When Zr4GaN2S (P-6m2) is calculated with GGA-PBEsol, the bulk elastic modulus is 169 GPa.

When LuAuO (P4/nmm, no. 129) is calculated with r2SCAN meta-GGA, the lowest zone-centre optic mode frequency (negative when imaginary) is 32.25 cm-1.

We ran r2SCAN+rVV10 on CaPbCdO2Cl2 (Cm) and found that its V/N is 20.3 A^3/atom.

We ran rVV10 on BaSb2Te4 (R-3m, no. 166) (remark: doubtful: the gap is so narrow that the bands may be inverted) and found that its electron effective mass m* is 0.11 m_0.

We ran mBEEF on Ba2CoAgC (P4/mmm, no. 123) (pressurized to 3 GPa) and found that its V/N is 23.8 A^3/atom.

When CsAuF6 (R-3m, no. 166) (biaxial ε_∥ = -0.5%, (0001) plane) is calculated with SCAN+rVV10, the strain energy is 0.480 meV/atom and the average in-plane stress (σ_xx + σ_yy)/2 (tensile > 0) is -0.322 GPa.

When Mo3Al (Cmcm, no. 63) is calculated with SevenNet-l3i5 (machine-learned potential), the Hill shear modulus is 53.39 GPa, the polycrystalline Young's modulus (Hill) is 148.3 GPa, the Voigt-Reuss-Hill Poisson ratio ν_VRH is 0.389, the isotropic aggregate V_P is 5.928 km/s, the speed of sound (shear waves, polycrystal) is 2.528 km/s and the θ_D from the mean sound velocity is 340.1 K.

When Heusler TiCu2Al (ε_[110] = +1.5%, uniaxial) is calculated with GGA-PBEsol, the V/N is 13.3 A^3/atom. Experimentally, unstrained TiCu2Al (Fm-3m) has a volume of 13.66 Å³/atom (diffraction).

When Sn5S2Se2Te (R3m, no. 160) is calculated with GGA-PBEsol (remark: without LO-TO splitting), the highest phonon wavenumber at q = 0 (without LO–TO splitting) is 210 cm-1.

When LuAgZn2 (Fm-3m, no. 225) is calculated with GGA-PBEsol, the lowest zone-centre optic mode frequency (negative when imaginary) is 106.5 cm-1.

We ran TASK on TiZr3SSe7 (P3m1) (-0.5% biaxial strain in the (0001) plane) and found that its calculated direct gap E_g,dir is 0.621 eV.

When InS (Pnnm, no. 58) (biaxial ε_∥ = +0.5%, (001) plane) is calculated with B1WC, the calculated direct gap E_g,dir is 2.601 eV. When unstrained InS (orthorhombic, Pnnm) is measured, the smallest direct gap is 2.58 eV (single crystal, 10 K, optical absorption).

When TiMo5 (C2/m, no. 12) is calculated with r2SCAN meta-GGA, the V/N is 15.6 A^3/atom.

When YNbN2 (P63/mmc) is calculated with optB88-vdW, the N(E) within ~0.2 eV of E_F is 0.011 states/eV per atom.

When YSi2TaSe8 (I-4m2, no. 119) is calculated with MACE-MPA-0 (machine-learned potential), the ΔH_f is -0.60 eV/atom.

When Li2O (Pnma, no. 62) (ε_[100] = +1.6%, uniaxial) is calculated with GGA-PBEsol, the lowest zone-centre optic mode frequency (negative when imaginary) is 165.1 cm-1.

We ran r2SCAN meta-GGA on TaSTe (F-43m) and found that its V/N is 24.8 A^3/atom.

We ran CHGNet 0.3.0 (machine-learned potential) on TaB (Cmcm) (-0.75% uniaxial strain along [001]) (remark: without LO-TO splitting) and found that its highest phonon wavenumber at q = 0 (without LO–TO splitting) is 398 cm-1.

We ran GGA-PBEsol on Au4In2Sn3BiSb2 (I-42m, no. 121) and found that its lowest zone-centre optic mode frequency (negative when imaginary) is 33.19 cm-1.

When WTi3N4 (Pmm2, no. 25) is calculated with r2SCAN meta-GGA, the ΔH_f is -1.43 eV/atom.

When antiperovskite Mn4N (Pm-3m) (at 6 GPa) is calculated with mBEEF, the V/N is 12.1 A^3/atom. In experiments on Mn4N (Pm-3m) at ambient pressure, the volume is 11.57 Å³/atom (diffraction).

When Ag2GeSeTe (P21/m, no. 11) is calculated with r2SCAN meta-GGA, the V/N is 24.2 A^3/atom.

When LuAl2N3 (Imm2, no. 44) is calculated with GGA-PBEsol (remark: without LO-TO splitting), the highest phonon wavenumber at q = 0 (without LO–TO splitting) is 680 cm-1.

We ran r2SCAN meta-GGA on SrCa2Ga4 (Immm) (+1.2% biaxial strain in the (001) plane) (remark: doubtful: two programs disagree under PBEsol) and found that its maximum first-shell bond length around gallium is 2.530 Å.

When Rb2BaThS4 (P2/m, no. 10) is calculated with r2SCAN meta-GGA, the calculated direct gap E_g,dir is 2.703 eV.

When RuAgO4 (I-4, no. 82) is calculated with PBEsol+SOC, the net magnetic moment μ is 0.09 Bohr magnetons per atom.

We ran HSE06 hybrid DFT on In4AlAs4Sb (R3m, no. 160) and found that its calculated direct gap E_g,dir is 0.520 eV.

When NbZn (P21/m, no. 11) is calculated with r2SCAN-L, the N(E) within ~0.2 eV of E_F is 0.644 states/eV per atom.

When NiCu3Al2 (Cmmm, no. 65) is calculated with GGA-PBEsol, the N(E) within ~0.2 eV of E_F is 0.372 states/eV per atom.

When SnSiS4 (I-4, no. 82) is calculated with GGA-PBEsol, the electron effective mass m* is 0.41 m_0.

We ran r2SCAN meta-GGA on orthorhombic perovskite LaGaO3 (+2.4% shear deformation between [100] and [010]) (remark: without LO-TO splitting) and found that its highest phonon wavenumber at q = 0 (without LO–TO splitting) is 715 cm-1.

We ran HSE06 hybrid DFT on Ir4NiPd3Si4 (I-42m, no. 121) and found that its V/N is 13.7 A^3/atom.